DFT results

formula  space group  case  theory  result  observed
WMo3Se2Te6  Cm  -  HISS+SOC  calculated largest gap near E_F 0.645 eV; calculated occupied-unoccupied gap 0.645 eV  -
In4Ga4Se7Te  P1  -  HSE06+D3(BJ)  calculated largest gap near E_F 1.207 eV; calculated occupied-unoccupied gap 1.207 eV  -
cadmium zinc telluride (CdZnTe2)  C2  In dopant on a Cd site (site 2 of 3), 1 in 9  HSE06 hybrid DFT  calculated largest gap near E_F 1.344 eV; calculated occupied-unoccupied gap 0.000 eV  -
K2Li2SeTe  P4mm  neutral Te-on-Se antisite defect, 48-atom cell  DFT (PBEsol)  calculated largest gap near E_F 2.429 eV; calculated occupied-unoccupied gap 2.429 eV  -
Pb7S2Se2Te3  C2/m  -  revTPSS  calculated largest gap near E_F 0.537 eV; calculated occupied-unoccupied gap 0.537 eV  -
Sr2LuBiO6  C2/m  neutral Lu-on-Sr antisite, 30-atom cell  r2SCAN meta-GGA  calculated largest gap near E_F 2.462 eV; calculated occupied-unoccupied gap 0.196 eV  -
indium gallium aluminum phosphide (In3GaAl2P6)  Pm  -  HSE06 hybrid DFT  calculated largest gap near E_F 2.204 eV; calculated occupied-unoccupied gap 2.204 eV  -
lead cadmium tin selenide (PbCdSn2Se4)  P-1  neutral Se vacancy (next to 1 Cd, 2 Pb and 3 Sn), 32-atom cell  GAM  calculated largest gap near E_F 0.606 eV; calculated occupied-unoccupied gap 0.606 eV  -
RbCuC2  P42/mmc  neutral Cu vacancy, 32-atom cell  HSE06 hybrid DFT  calculated largest gap near E_F 2.429 eV; calculated occupied-unoccupied gap 0.587 eV; total magnetic moment per cell 1 μ_B; largest local spin magnetic moment μ_spin 0.291 μ_B  -
chalcopyrite zinc silicon diarsenide  -  Mn dopant on a Si site, 1 in 10  SCAN0  calculated largest gap near E_F 1.325 eV; calculated occupied-unoccupied gap 0.000 eV; total magnetic moment per cell 3 μ_B; largest local spin magnetic moment μ_spin 4.173 μ_B  undoped ZnSiAs2 (I-42d): band gap = 1.7 eV
delafossite copper indium oxide  R-3m  Ca dopant on an In site, 1 in 7  HSE06 hybrid DFT  calculated largest gap near E_F 1.331 eV; calculated occupied-unoccupied gap 0.000 eV; total magnetic moment per cell 1 μ_B; largest local spin magnetic moment μ_spin 0.188 μ_B  -
zirconium molybdenum oxide (ZrMoO4)  I4_1/amd  Ti dopant on a Zr site, 1 in 4  r2SCAN+rVV10  calculated largest gap near E_F 0.704 eV; calculated occupied-unoccupied gap 0.704 eV  -
GaAl2P2As  Cm  neutral P vacancy (next to 2 Al and 2 Ga), 36-atom cell  DD-RSH-CAM  calculated largest gap near E_F 1.278 eV; calculated occupied-unoccupied gap 0.000 eV  -
AlBN2  P-4m2  neutral N vacancy (next to 4 Al), 32-atom cell  HSE06 hybrid DFT  calculated largest gap near E_F 1.690 eV; calculated occupied-unoccupied gap 1.302 eV; total magnetic moment per cell 1 μ_B; largest local spin magnetic moment μ_spin 0.063 μ_B  -
Cs2PSe5  P-1  neutral Se vacancy (site 5 of 5), 32-atom cell  HSE06 hybrid DFT  calculated largest gap near E_F 2.215 eV; calculated occupied-unoccupied gap 2.215 eV  -
B20 RuGe  -  -  HSE03  calculated largest gap near E_F 0.475 eV; calculated occupied-unoccupied gap 0.475 eV  band gap = 0.15 eV (B20 cubic, ceramic, electrical resistivity)